Computed values

Within DFT-PBEsol, trigonal Cl6KMgRh in #149 is found to have a Voigt–Reuss–Hill shear modulus of 9.41 GPa, an isotropic Young's modulus in the Voigt–Reuss–Hill (VRH) scheme of 24.42 GPa, a single-crystal elastic constant C11 of 44.64 GPa, a single-crystal elastic constant C12 of 17.83 GPa and a single-crystal elastic constant C13 of 12.50 GPa. monoclinic CdCuO4V in #8 was studied in mTASK, where its density of states within about 0.2 eV of the Fermi energy equals 0.383 states/eV per atom, its electron spin polarization in an energy window around EF equals 56.15 % and its maximum atom-resolved spin moment equals 0.927 μB. Within EAM (force field), cubic Au7Fe in #225 (remark: not the ground state) is found to have a Voigt–Reuss–Hill shear modulus of 38.71 GPa, an isotropic Young's modulus in the Voigt–Reuss–Hill (VRH) scheme of 108.3 GPa, a single-crystal elastic constant C11 of 206.3 GPa, a single-crystal elastic constant C12 of 163.4 GPa, a single-crystal elastic constant C44 of 57.41 GPa and a Poisson's ratio (Hill) of 0.399. trigonal In3Ni2 in #164 (+1.6% uniaxial strain along [11-20]) was studied in AM05, where its density of states within about 0.2 eV of the Fermi energy equals 0.344 states/eV per atom. Within EAM (force field), TaMo5 in P2/m is found to have a largest normal-mode wavenumber at the simulation cell's Brillouin-zone center of 277.3 cm⁻¹. monoclinic AlAsIn3Sb3 in #8 was studied in DFT-PBEsol, where its ΔEf equals -0.11 eV per atom. rocksaline MgMoN2 (+1.5% biaxial strain in the (10-10) plane) was studied in PET-OMAD-S (machine-learned potential) (remark: without LO-TO splitting), where its highest Γ-point phonon frequency equals 768 cm⁻¹. Within DFT (r2SCAN), rhombohedral BaLi2Pd in #166 is found to have a lowest q = 0 optical phonon frequency ν_opt (minus sign if imaginary) of -34.36 cm⁻¹. hexagonal Pd2Sc3Zn3 in #189 was studied in rev-vdW-DF2 (remark: doubtful: it includes the strain energy of another functional's geometry), where its ΔEf equals -0.61 eV per atom. rhombohedral Ga2In2N3Sb in #160 (at 16 GPa) was studied in DFT-PBEsol, where its lowest q = 0 optical phonon frequency ν_opt (minus sign if imaginary) equals 12.98 cm⁻¹. monoclinic LaS4Tl2Y in #10 (+2.4% biaxial strain in the (001) plane) was studied in MACE-MPA-0 (machine-learned potential), where its E(ε) − E(0) equals 7.858 meV per atom and its mean in-plane stress σ∥ (positive = tensile) equals 1.816 GPa. Within mBJ, Cs2AcLaTeS3 in Pm (remark: doubtful) is found to have a hole effective mass mh* harmonically averaged over directions of 0.945 m_0. TaWAl in Fmm2 was studied in HISS, where its theoretical bandgap equals 0.00 eV. tetragonal Fe2MgY3 in #123 was studied in PET-OMat-S (machine-learned potential), where its single-crystal elastic constant C44 equals 24.23 GPa, its Poisson's ratio (Hill) equals 0.266, its longitudinal sound velocity vl (polycrystalline) equals 3.878 km/s, its speed of sound (shear waves, polycrystal) equals 2.190 km/s and its Debye characteristic temperature from elastic data equals 259.6 K. Sr2Ca4GeO8 in I4/mmm was studied in vdW-DF3-opt2, where its energy of mixing ΔE_mix (reference states: Ca6GeO8 and Sr6GeO8, both in space group Fm-3m) equals 36.66 meV per atom. Within r²SCAN+rVV10, 2H-molybdenum ditelluride (-1.5% uniaxial strain along [0001]) is found to have an average transverse strain of 0.120 %. Within vdW-DF-cx, tetragonal RuTa3 in #123 is found to have a theoretical bandgap of 0.00 eV. 2H-niobium diselenide in #194 (+1.5% shear strain between [1-100] and [0001]) was studied in rVV10, where its density of states within about 0.2 eV of the Fermi energy equals 1.012 states/eV per atom, its E(ε) − E(0) equals 0.085 meV per atom and its τ_shear equals 0.074 GPa. orthorhombic F4InLi in #65 (on the lattice of LiGaF4) was studied in hybrid DFT (HSE06), where its theoretical bandgap equals 7.00 eV. TaPd in P4/nmm (+1.6% uniaxial strain along [100]) was studied in SevenNet-0 (machine-learned potential), where its lowest q = 0 optical phonon frequency ν_opt (minus sign if imaginary) equals 85.80 cm⁻¹. Within DFT-PBEsol, rhombohedral Pd3PtSc2 in #166 is found to have a ΔEf of -0.77 eV per atom. Within ωB97X, ilmenite-type magnesium metagermanate (-3% biaxial strain in the (10-10) plane) is found to have a theoretical minimum vertical band gap of 11.51 eV. When unstrained MgGeO3 (Pbca) is measured, the optical gap is 5.68 eV (polycrystal, 295 K, diffuse reflectance). Within LAK, tetragonal Al4As2NSb in #82 is found to have a theoretical bandgap of 0.77 eV. tetragonal MgScTa in #107 (on the lattice of MgScZr) was studied in LAK, where its density of states within about 0.2 eV of the Fermi energy equals 0.795 states/eV per atom and its mean Fermi speed equals 3.413 10⁵ m/s. Within PET-OMat-S (machine-learned potential), CaNi2Zn2 in I4/mmm is found to have a bulk modulus of 81 GPa. Within PET-OMat-S (machine-learned potential), rhombohedral AgIrS2 in #166 is found to have a Voigt–Reuss–Hill shear modulus of 22.74 GPa, an isotropic Young's modulus in the Voigt–Reuss–Hill (VRH) scheme of 63.26 GPa, a single-crystal elastic constant C11 of 142.7 GPa, a single-crystal elastic constant C12 of 56.60 GPa, a single-crystal elastic constant C13 of 67.09 GPa and a single-crystal elastic constant C33 of 222.1 GPa. Within DFT-PBEsol, CdMg3ZnS2Te3 in Cm (-1.6% biaxial strain in the (001) plane) is found to have an E(ε) − E(0) of 2.575 meV per atom and a mean in-plane stress σ∥ (positive = tensile) of -0.934 GPa. tetragonal Mg3S4Sn in #123 was studied in HSE12s, where its atomic volume equals 19.5 Å³ per atom. Within DFT-PBEsol, rhombohedral C2HfWZr in #160 is found to have a ΔEf of -0.64 eV per atom. Within DFT (r2SCAN), silver (+1.5% biaxial strain in the (110) plane, other dimensions held) is found to have an intrinsic resistivity at 300 K of 2.1 uOhm cm. In the lab, unstrained Ag (Fm-3m) shows a resistivity of 1.587 μΩ cm (polycrystal, 293 K, handbook value). Within DFT (LDA), CdIn2SiP4 in I-42m is found to have an atomic volume of 22.7 Å³ per atom. Within DFT-PBEsol, monoclinic CaO2P2Sc2Sr in #6 is found to have a static dielectric constant of 12.7.